Calculated properties

formula; symmetry; case; expt.; functional; atomic volume [Å³/atom]
orthorhombic NaAuCl2; Amm2; at a pressure of 2 GPa; -; PET-OMat-S (machine-learned potential); 21.7
cubic copper; Fm-3m; at a pressure of 3 GPa; Cu (Fm-3m) at ambient pressure: volume 11.81 Å³/atom (diffraction); GFN1-xTB (tight binding); 13.5
monoclinic HfSn3S8; C2/m; -; -; MACE-MPA-0+D3(BJ) (machine-learned potential); 22.1
TaNbMoP3; P3m1; -; -; PBEsol; 15.0
cubic iridium monosilicide; F-43m; -; IrSi (Pnma): volume 13.99 Å³/atom (diffraction); PBEsol; 18.6
trigonal Mg4S2SeTe; P3m1; -; -; PET-OMat-S (machine-learned potential); 26.6
cubic perovskite SrNbO3; -; uniaxially strained by +1.6% along [111]; unstrained SrNbO3 (Pnma): volume 13.07 Å³/atom (diffraction); PET-OMAD-S (machine-learned potential); 13.0
SrPbTi2O6; I4mm; -1.5% uniaxial strain along [001]; -; PBEsol; 12.0